Calculated properties

Cs2MnBr4 (space group Cmc21) / r2SCAN+U+rVV10 (remark: the magnetic order is undecided) / magnetic moment: 0.71 μB/atom
cubic FeO4V (space group F-43m) / r2SCAN / calculated band gap: 2.19 eV [experimental value: FeO4V (P-1): optical gap = 2.1 eV]
tetragonal Ge2KNi2 (space group I4/mmm) / r2SCAN / formation energy: -0.17 eV/atom
ThBeC (space group Cmcm) / rev-vdW-DF2 / density: 8.51 g/cm³ / energy above competing phases: 31 meV/atom / states at Fermi level: 0.40 per eV per atom
cubic F6SiSr (space group Fm-3m) / r2SCAN / volume: 17.2 Å³/atom
cubic CoMn2Sb (space group F-43m) / r2SCAN / formation energy: 0.02 eV/atom
TlCaI3 (space group Pm-3m) / DD-RSH-CAM with spin-orbit coupling / calculated excess of the least direct gap over the band gap by DD-RSH-CAM: 0.40 eV
tetragonal F5FeRb (space group P4/m) / r2SCAN+U / formation energy: -2.50 eV/atom
trigonal O8Re2Zn (space group P-3m1) / r2SCAN+rVV10 / formation energy: -1.74 eV/atom
orthorhombic Br3RaRb (space group Pnma) / r2SCAN / magnetic moment: 0.00 μB/atom
thiospinel CuS4Ti2 / r2SCAN+rVV10 / volume: 17.6 Å³/atom [experimental value: volume = 17.89 Å³/atom (293 K, diffraction)]
monoclinic TcO2·2H2O (space group C2/c) / r2SCAN / formation energy: -1.17 eV/atom
monoclinic Co3Ni5O10 (space group Cm) / r2SCAN+U / density: 5.91 g/cm³ / energy above competing phases: 78 meV/atom / states at Fermi level: 0.22 per eV per atom
rhombohedral F6PtTi (space group R-3) / r2SCAN / density: 5.42 g/cm³ / energy above competing phases: 98 meV/atom / cohesive energy: 4.57 eV/atom
tetragonal BaPdS6 (space group P42/m) / HSE06 / calculated least direct gap: 1.89 eV
rhombohedral P4Se3 (space group R3) / r2SCAN+rVV10 / magnetic moment: 0.00 μB/atom